DFT results

Experimentally, Mg2GeO4 (Fd-3m) has a volume of 10.01 Å³/atom (diffraction).
Q: What does PBEsol give for Mg2GeO4 (P-3m1)?
A: The mean atomic volume is 11.0 A^3/atom.

Task: estimate the PBEsol result for K₄OBrI (#107).
Answer: softest optical mode frequency at q = 0 (negative if unstable) 40.88 cm-1

Task: estimate the Stillinger-Weber (force field) result for Hg₂Cd₄Se₂Te₃S (#5).
Answer: mean atomic volume 30.3 A^3/atom

Task: estimate the PBEsol result for Sn₂Cu₂NiCo₃ (#69).
Answer: mean atomic volume 12.7 A^3/atom

Q: What does r²SCAN give for InHfSe (#129)?
A: The phonon resistivity ρ_ph perpendicular to c at T = 300 K is 15.16 μΩ·cm, the phonon-limited resistivity along the c axis at 300 K is 190.2 μΩ·cm, the electron-phonon coupling constant λ is 0.457 and the mean free path l_e of conduction electrons at 300 K is 9.511 nm.

Task: estimate the HSE06 result for ordered ScSe₀.₅S₀.₅ (#166) (remark: without LO-TO splitting).
Answer: highest optical phonon frequency at Γ 358 cm-1

Task: estimate the MACE-MPA-0 (machine-learned potential) result for V₂Mg₃O₈ (#64) ((100) in-plane biaxial strain of +1.5%).
Answer: total energy per atom referenced to zero strain 3.710 meV/atom and average in-plane stress (tensile positive) 3.404 GPa

Task: estimate the PET-OMAD-S+D3(BJ) (machine-learned potential) result for Sn₂GeS₂Se₄ (#156) (remark: doubtful: it relaxed to a cell whose proportions differ from the given one's by over 8%).
Answer: C44 14.78 GPa and ν_VRH 0.301

Q: What does AM05 give for Mg2CrSO8 (Amm2) (remark: doubtful)?
A: The conduction-band effective mass is 2.81 mₑ.

Task: estimate the PBEsol result for RuLu₂LiO₆ (#14) (-0.8% axial strain in the [010] direction).
Answer: mean atomic volume 10.7 A^3/atom

Task: estimate the r²SCAN result for Al₂LuSi₂ (#164) ((0001) in-plane biaxial strain of +0.8%) (remark: without LO-TO splitting).
Answer: highest optical phonon frequency at Γ 376 cm-1

Task: estimate the r²SCAN result for Na₆SrF₈ (#148).
Answer: crystallographic density D_x 3.022 g/cm³, mean distance to the closest neighbouring atom 2.204 Å, cell length a 9.422 Å, c lattice constant 8.095 Å and mean bond length between the Na site and its 7 nearest neighbours 2.499 Å

Task: estimate the PET-OMAD-S (machine-learned potential) result for TiTa2WN4 (P3m1).
Answer: C44 175.6 GPa, ν_VRH 0.240, isotropic aggregate V_P 6.556 km s⁻¹, aggregate shear-wave velocity V_S 3.836 km s⁻¹ and Debye temperature derived from elastic moduli 583.5 K

Q: What does HSE06 give for inverse Heusler AlFeMn₂ (at the lattice parameters of Mn₂FeGa) (remark: doubtful; without LO-TO splitting)?
A: The highest optical phonon frequency at Γ is 274 cm-1.

Q: What does HSEsol give for ordered Sn₀.₅Ge₀.₅Se₂ (#65)?
A: The softest optical mode frequency at q = 0 (negative if unstable) is -95.27 cm-1.

Task: estimate the AM05 result for CuCd (#123).
Answer: theoretical E_gap 0.00 eV

Q: What does DD-r2SCANH give for InTlCs₂I₄ (#10)?
A: The theoretical E_gap is 4.29 eV.

Task: estimate the HISS result for Pd₃Li₂O₄ (#71).
Answer: conduction-band effective mass 1.06 mₑ

In experiments on TiIr (phase not stated), the band gap is 0 eV (a metal, no gap).
Q: What does r2SCAN+rVV10 give for TiIr (P4/mmm)?
A: The theoretical E_gap is 0.00 eV.

As measured, AlAgS2 (P3m1) has a volume of 18.14 Å³/atom (diffraction).
Q: What does PET-OMAD-S (machine-learned potential) give for AlAgS₂ (#156)?
A: The mean atomic volume is 17.9 A^3/atom.

Q: What does r²SCAN give for AuLaSrSTe₂ (#63) (remark: doubtful)?
A: The one-third of the trace of the high-frequency dielectric tensor is 8.372 and the static refractive index n(0) averaged over directions is 2.893.

Q: What does PBEsol give for W₂Ca₃N₆ (#139) ((001) in-plane biaxial strain of -2.4%) (remark: without LO-TO splitting)?
A: The highest optical phonon frequency at Γ is 903 cm-1.

Task: estimate the r²SCAN result for HfTiVInC (Pmmm) (remark: doubtful: the cell and its end members may not have kept one structure).
Answer: formation energy referenced to the P4/mmm phases of HfTi₂InC and HfV₂InC -22.68 meV/atom

As measured, MoBaO4 (I41/a) has a volume of 16.67 Å³/atom (298 K, diffraction).
Q: What does vdW-DF give for tetragonal MoBaO₄?
A: The mean atomic volume is 18.0 A^3/atom.